We ran PBE+D3(BJ) on Sn5O6 (space group P2_1/c) and found that its lattice constant a is 13.43 Å, its unit-cell parameter b is 4.883 Å, its lattice parameter c is 5.863 Å, its volumetric mass density is 5.961 g/cc, its mean nearest-neighbour distance is 2.093 Å and its conventional unit cell angle β is 92.58 °.
We ran DFT-r2SCAN on Hf2SnSiO8 (space group Cmm2) and found that its lattice constant a is 6.547 Å, its unit-cell parameter b is 6.589 Å, its lattice parameter c is 6.171 Å, its volumetric mass density is 7.882 g/cc and its mean nearest-neighbour distance is 1.912 Å.
We ran PBE+D3(BJ) on HfSSe (space group C2/m) (at 3 GPa) and found that its lattice constant a is 12.98 Å, its unit-cell parameter b is 3.605 Å, its lattice parameter c is 6.232 Å, its volumetric mass density is 7.459 g/cc, its mean nearest-neighbour distance is 2.561 Å and its shortest bond length from Hf to its first coordination sphere is 2.522 Å.
When LiCaGa (space group P-6m2) (-1.6% biaxial strain in the (0001) plane) is calculated with DFT-r2SCAN, the lattice constant a is 4.733 Å, the lattice parameter c is 10.55 Å, the volumetric mass density is 2.842 g/cc, the mean nearest-neighbour distance is 2.894 Å, the shortest bond length from Li to its first coordination sphere is 2.732 Å and the d_max from Li to its first coordination shell is 2.748 Å.
We ran DFT-PBEsol on W2Mo3 (space group R-3m) (at 5 GPa) and found that its lattice constant a is 2.947 Å, its lattice parameter c is 31.02 Å, its volumetric mass density is 13.99 g/cc, its mean nearest-neighbour distance is 2.673 Å, its shortest bond length from W to its first coordination sphere is 2.683 Å and its d_max from W to its first coordination shell is 2.947 Å.
We ran PBE+U on Eu2Nd3Ni2 (space group C2/c) and found that its lattice constant a is 17.30 Å, its unit-cell parameter b is 6.613 Å, its lattice parameter c is 7.306 Å and its conventional unit cell angle β is 96.70 °.
When MnP-type PtGe (space group Pnma) is calculated with DFT (LDA), the lattice constant a is 5.714 Å, the unit-cell parameter b is 3.682 Å, the lattice parameter c is 6.058 Å, the volumetric mass density is 13.95 g/cc, the mean nearest-neighbour distance is 2.475 Å and the shortest bond length from Ge to its first coordination sphere is 2.475 Å. In experiments on PtGe (Pnma), a = 5.719, b = 3.697, c = 6.084 Å (diffraction, on the paper's own axes).
When NaCrN2 (space group I-42d) (+1.6% biaxial strain in the (001) plane) is calculated with DFT-PBE, the lattice constant a is 5.201 Å, the lattice parameter c is 8.105 Å, the volumetric mass density is 3.121 g/cc, the mean nearest-neighbour distance is 1.969 Å, the shortest bond length from Cr to its first coordination sphere is 1.779 Å and the d_max from Cr to its first coordination shell is 1.779 Å.
When Hf9Ni5Ge8 (space group Immm) is calculated with DFT-PBE, the lattice constant a is 3.815 Å, the unit-cell parameter b is 9.071 Å and the lattice parameter c is 21.05 Å.
When K3TaO8 (space group I-42m) ((001) plane strained biaxially by +1.5%) is calculated with DFT-r2SCAN, the lattice constant a is 6.907 Å, the lattice parameter c is 7.704 Å, the volumetric mass density is 3.851 g/cc, the mean nearest-neighbour distance is 1.843 Å, the shortest bond length from K to its first coordination sphere is 2.711 Å and the d_max from K to its first coordination shell is 2.836 Å. Experimentally, unstrained K3TaO8 (K3CrO8 type, I-42m) has a = 6.79, c = 7.9 Å.
We ran r²SCAN+rVV10 on Nb2WMoS8 (space group Pmm2) ((010) plane strained biaxially by +3%) and found that its lattice constant a is 3.356 Å, its unit-cell parameter b is 11.91 Å, its lattice parameter c is 5.820 Å, its volumetric mass density is 5.155 g/cc, its mean nearest-neighbour distance is 2.458 Å and its shortest bond length from Mo to its first coordination sphere is 2.452 Å.
We ran DFT-PBEsol on Ge2Si (space group Imm2) and found that its lattice constant a is 3.953 Å, its unit-cell parameter b is 11.84 Å, its lattice parameter c is 5.573 Å, its volumetric mass density is 4.416 g/cc, its mean nearest-neighbour distance is 2.405 Å and its shortest bond length from Ge to its first coordination sphere is 2.397 Å.
We ran DFT-PBEsol on Fe3Ni2 (space group C2/m) (-2.25% uniaxial strain along [001]) and found that its lattice constant a is 11.57 Å, its unit-cell parameter b is 3.966 Å, its lattice parameter c is 2.367 Å, its volumetric mass density is 8.808 g/cc, its mean nearest-neighbour distance is 2.367 Å and its shortest bond length from Ni to its first coordination sphere is 2.367 Å.
We ran DFT-r2SCAN on LaYSc2O6 (space group Cm) (+0.75% uniaxial strain along [100]) and found that its lattice constant a is 13.57 Å, its unit-cell parameter b is 3.481 Å, its lattice parameter c is 6.401 Å, its volumetric mass density is 5.136 g/cc, its mean nearest-neighbour distance is 2.108 Å and its shortest bond length from Y to its first coordination sphere is 2.219 Å.
We ran DFT-PBE on Fe2PtNi5 (space group Pmmm) (-2% biaxial strain in the (001) plane) and found that its lattice constant a is 3.549 Å, its unit-cell parameter b is 3.550 Å, its lattice parameter c is 7.362 Å, its volumetric mass density is 10.74 g/cc, its mean nearest-neighbour distance is 2.505 Å and its shortest bond length from Ni to its first coordination sphere is 2.500 Å.
When KCo2Zn6In3 (space group P6/mmm) is calculated with DFT-PBE, the lattice constant a is 8.658 Å and the lattice parameter c is 3.972 Å.